crystal; space group; case; experimental value; method; remark; work function [eV]
orthorhombic FeSb2; Pnnm; (001) surface, 6.2 Å thick film; -; r²SCAN; doubtful; 4.34
LaGeSn; I-4m2; (100) surface, 4.3 Å film; -; LDA; -; 3.76
monoclinic PtPdSi2; P2_1/m; (010) surface, 7.1 Å thick film; -; GGA-PBEsol; -; 4.83
hcp Au; -; (0001) surface, 7.2 Å thick film; Au (Fm-3m): work function = 5.1 eV (approximate); GGA-PBE; -; 5.26
trigonal HfTe2; P-3m1; ultrathin sheet, 3-layer stack; -; r²SCAN; -; 4.83
Ti4NbRu5; P4/m; (101) surface, 5.6 Å film; -; GGA-PBEsol; -; 3.87
L12 Fe3Ga; Pm-3m; (111) surface, 8.4 Å film; -; LDA; -; 5.13
orthorhombic TiSi; Cmmm; (010) surface, 6.2 Å thick film; -; r²SCAN; -; 3.58
rhombohedral PbSnTe2; R-3m; (11-20) surface, 6.8 Å thick film; -; GGA-PBEsol; -; 4.39
rutile MoO2; P4_2/mnm; (100) surface, 9.3 Å thick film; MoO2 (P21/c): work function = 5.9 eV (photoemission spectroscopy); GGA-PBE; -; 4.66
orthorhombic ScZr3Si4; Imm2; (100) surface, 9.5 Å thick film; -; GGA-PBE; -; 3.93
fct CoPt; -; (110) surface, 5.6 Å thick film; -; GGA-PBE; -; 4.97
W2Mo3; C2/m; (100) surface, 19.2 Å film; -; GGA-PBEsol; -; 4.17
tetragonal Zr2Ir; I4/mcm; (101) surface, 4.3 Å thick film; -; r²SCAN; -; 3.65
ZrN; -; film with its surfaces parallel to the (10-10) planes, around 8 angstroms thick, outermost nitrogen swapped out for arsenic; -; GGA-PBEsol; -; 4.90
monoclinic SnGeBi4Te8; Cm; ultrathin sheet, 2-layer stack; -; PBE+D3(BJ); doubtful; 5.11
orthorhombic W2MoSi6; C222; (001) surface, 13.2 Å thick film; -; r²SCAN; -; 4.23
orthorhombic Hf4CN; Cmmm; (010) surface, 7.6 Å thick film; -; LDA; -; 3.02
K2PtCl6-type Rb2WCl6; -; (111) surface, 22.7 Å thick film; -; GGA-PBEsol; -; 3.98
rhombohedral ZrTiC2; R-3m; (11-20) surface, 9.6 Å thick film; -; GGA-PBE; -; 3.44
orthorhombic CrTaO4; Cmmm; (100) surface, 6.5 Å thick film; -; GGA-PBE; -; 5.09
rhombohedral Fe2S3; R-3c; (0001) surface, 9.1 Å thick film; -; GGA-PBEsol; doubtful; 4.91
TiCl3; -; Pb atom occupying a Ti lattice site (Pb_{Ti}) in a sheet, site fraction 1/8; -; AM05; -; 5.24
tetragonal Sr4BiSb; I4mm; (100) surface, 7.5 Å thick film; -; vdW-DF-cx; -; 1.60
Li4SrP2; R-3m; (10-10) surface, 3.7 Å film; -; GGA-PBE; -; 2.39
cubic Mg3Ru2; P4_132; (001) surface, 5.2 Å thick film; -; GGA-PBEsol; -; 3.95
2H-NbSe2; -; ultrathin sheet, 1 monolayer; NbSe2 (P63/mmc): work function = 5.9 eV; LDA; -; 5.78
Ir2Cu; I4/mcm; (101) surface, 7.1 Å film; -; RPBE; -; 4.54
AlCu; -; film with its surfaces parallel to the (110) planes, around 8 angstroms thick, outermost aluminum swapped out for indium; -; GGA-PBE; -; 4.05
BaRu2P2; I4/mmm; (101) surface, 11.4 Å film; -; GGA-PBE; -; 4.22
VRuSi; F-43m; (110) surface, 10.0 Å film; -; GGA-PBE; -; 3.82
TaWMo; Fmm2; (100) surface, 6.4 Å film; -; r²SCAN; -; 3.99